Calculations on Co2TcNb3 (Fmm2) with isotropic Eliashberg theory in PBEsol yield a T_c (isotropic Migdal–Eliashberg) of 5.6 K. With G0W0 with spin-orbit coupling, we obtain for PoTe2O6 (P21/c) a calculated energy band gap of 2.6 eV. With HSE06, we obtain for Bi2ScGaO6 (R3) a formation energy per atom of -1.9 eV per atom. Calculations on CaF2-type cobalt disilicide with PBEsol yield a formation energy per atom of -0.6 eV per atom. Experiment gives CoSi2 (Fm-3m) a formation enthalpy of -24.6 kcal/mol (298 K). With HSE06, we obtain for Hf2KN3 (I4/mmm) a net magnetic moment μ of 0.0 Bohr magnetons per atom. Calculations on BeTl2Cl4 (Pnma) with r2SCAN+rVV10 yield a static ε_r of 16. Calculations on α-tellurium dioxide with G0W0 with spin-orbit coupling yield a calculated energy band gap of 4.5 eV. In experiments on it, the band gap is 3.58 eV (powder, 295 K, diffuse reflectance). With PBE, we obtain for Nb3Hf2 (I4/mmm) a mass per unit volume of 10.71 g cm⁻³, an energy relative to competing phases of 84 meV atom⁻¹, a cohesive energy (E_coh) of 6.67 eV per atom and an electronic DOS g(E_F) of 1.75 per eV per atom. With r2SCAN, we obtain for MgLiSCl (Pmn2_1) a mass per unit volume of 1.87 g cm⁻³, an energy relative to competing phases of 57 meV atom⁻¹ and a cohesive energy (E_coh) of 3.70 eV per atom. With r2SCAN+rVV10, from the optical spectrum, we obtain for L10 ZnPt (P4/mmm) a Drude plasma frequency of 7.65 eV. With HSE06, we obtain for In2TeSe2 (Cc) a calculated min. direct gap of 1.50 eV. Calculations on InNaBr3 (R-3) with optB86b-vdW yield a formation energy per atom of -1.0 eV per atom. Calculations on Ga4Cu3AsSe6 (R3) with r2SCAN yield a net magnetic moment μ of 0.0 Bohr magnetons per atom. With r2SCAN, we obtain for AlBiO3 (Cm) a formation energy per atom of -2.3 eV per atom. With PBEsol, we obtain for GaCoLa2O6 (R-3) a formation energy per atom of -2.5 eV per atom. With r2SCAN, we obtain for Pd2Th (I4/mmm) a net magnetic moment μ of 0.0 Bohr magnetons per atom. With r2SCAN, we obtain for Ta2O4ICl (Amm2) a high-frequency dielectric constant ε_∞ of 5.51. With r2SCAN, we obtain for BiSr (Cmcm) a lowest plasma energy ħω_p over all polarisations of 2.42 eV, a solar absorptance of a flat surface of 57 %, a Q_LSP (−ε′/ε″) at 555 nm of 0.00, an optical reflectance for 555 nm light of 40 %, a visible light transmission (VLT) at 10 nm film thickness of 38 % and an absolute reflectance anisotropy between polarizations at 555 nm of 16 points. Calculations on Y4PdIn12 (Im-3m) with PBEsol, quasi-harmonic to first order yield an α_L (directional mean, 300 K, PBEsol) of 16.2 ×10⁻⁶ K⁻¹, an average linear thermal expansion coefficient from 300 to 1000 K calculated with PBEsol of 16.6 ×10⁻⁶ K⁻¹, a Grüneisen γ (PBEsol, 300 K) of 1.91 and an isochoric thermal pressure coefficient at 300 K calculated with the PBEsol functional of 3.32 MPa/K. With r2SCAN, we obtain for NaCuF4 (I4/mcm) a high-frequency dielectric constant ε_∞ of 2.56, a lowest optical phonon frequency of 66 cm-1, a highest optical phonon frequency for q → 0 including the nonanalytic term of 704 cm-1 and a vibrational frequency of sodium moving in phase with its own copies of 188 cm-1. Calculations on SrSbI (P4/nmm) with r2SCAN+rVV10 yield a formation energy per atom of -1.4 eV per atom. Calculations on Pt2TeSe (R3m) with PBEsol yield a line resistivity at 8 nm linewidth and 300 K (square cross-section) of 23.7 micro-ohm cm. With PBEsol, at 300 K with vibrations, we obtain for BiBaLi (Pnma) a V(300 K) from PBEsol including phonons of 31.80 Å³/atom. Calculations on TaK3O4 (Pmn2_1) with r2SCAN yield an average volume per atom of 22 Å³/atom.